First-principles data

Nb2CAs MAX phase by HSE06 (remark: without LO-TO splitting) -> highest phonon wavenumber at q = 0 (without LO–TO splitting) 630 cm⁻¹
wakefieldite-(Nd) (neodymium orthovanadate) by r²SCAN+D3 (remark: without LO-TO splitting) -> highest phonon wavenumber at q = 0 (without LO–TO splitting) 905 cm⁻¹ [observed: highest zone-centre phonon = 871 cm⁻¹ (zircon, single crystal, 298 K, A1g, highest Raman-active mode)]
rock-salt rubidium bromide by PBE+D3 (remark: without LO-TO splitting) -> highest phonon wavenumber at q = 0 (without LO–TO splitting) 88 cm⁻¹ [observed: RbBr (Fm-3m): highest zone-centre phonon = 88 cm⁻¹ (film, far-infrared transmission)]
rock-salt rubidium chloride (Fm-3m) by vdW-DF-cx (remark: without LO-TO splitting) -> highest phonon wavenumber at q = 0 (without LO–TO splitting) 115 cm⁻¹ [observed: RbCl (Fm-3m): highest zone-centre phonon = 118 cm⁻¹ (film, far-infrared transmission)]
zinc-blende GaAs (F-43m) by revTPSS (remark: without LO-TO splitting) -> highest phonon wavenumber at q = 0 (without LO–TO splitting) 259 cm⁻¹ [observed: highest zone-centre phonon = 269.1 cm⁻¹ (polycrystal, 295 K, micro-Raman)]
wurtzite ZnO (P63mc) by HSEsol (remark: without LO-TO splitting) -> highest phonon wavenumber at q = 0 (without LO–TO splitting) 566 cm⁻¹ [observed: highest zone-centre phonon = 551.7 cm⁻¹ (single crystal, 10 K, inelastic neutron scattering)]
trippkeite copper(II) metaarsenite by revPBE+D3 (remark: without LO-TO splitting) -> highest phonon wavenumber at q = 0 (without LO–TO splitting) 742 cm⁻¹ [observed: highest zone-centre phonon = 810 cm⁻¹ (micro-Raman)]
layered lithium cobalt dioxide (R-3m) by vdW-DF3-opt2 (remark: without LO-TO splitting) -> highest phonon wavenumber at q = 0 (without LO–TO splitting) 580 cm⁻¹ [observed: highest zone-centre phonon = 595 cm⁻¹ (rhombohedral layered, Raman spectroscopy)]